Calculated properties

LiZrNiIn in P4/nmm
functional: r2SCAN
volume per atom: 17.0 Å3/atom

trigonal iron thiogallate, ferromagnetic order
functional: rev-vdW-DF2
volume per atom: 19.9 Å3/atom
experiment: FeGa2S4 (P-3m1): volume 19.91 Å³/atom (diffraction)

rhombohedral sulphur in R-3, at p = 1 GPa
functional: r²SCAN+D3(BJ)
volume per atom: 21.7 Å3/atom
experiment: S (R-3) at ambient pressure: volume 24.10 Å³/atom (diffraction)

Sb2SeO6 in Ccce
functional: SevenNet-l3i5 (machine-learned potential)
volume per atom: 13.4 Å3/atom

KAlO2 in Pbca, -1.6% biaxial strain in the (001) plane
functional: PBEsol
volume per atom: 14.0 Å3/atom
experiment: unstrained KAlO2 (Pbca): volume 14.35 Å³/atom (diffraction)

BaCuTe2 in P4/nmm
functional: PET-MAD-S 1.6 (machine-learned potential)
volume per atom: 30.8 Å3/atom

AlB2-type tantalum diboride, uniaxial strain ∥ [0001]: -1.5%
functional: PET-OMat-S (machine-learned potential)
volume per atom: 9.2 Å3/atom
experiment: unstrained TaB2 (P6/mmm): volume 8.81 Å³/atom (diffraction)

SnSiO4 in F-43m
functional: MACE-MPA-0 (machine-learned potential)
volume per atom: 22.9 Å3/atom